[DFT-PBE] fluorite-type CuAl2 (space group Fm-3m): Debye temperature derived from elastic moduli = 480.2 K [experiment: CuAl2 (I4/mcm): Debye temperature = 402 K (single crystal, from elastic constants, pulse-echo-overlap elastic constants at 4.2 K)]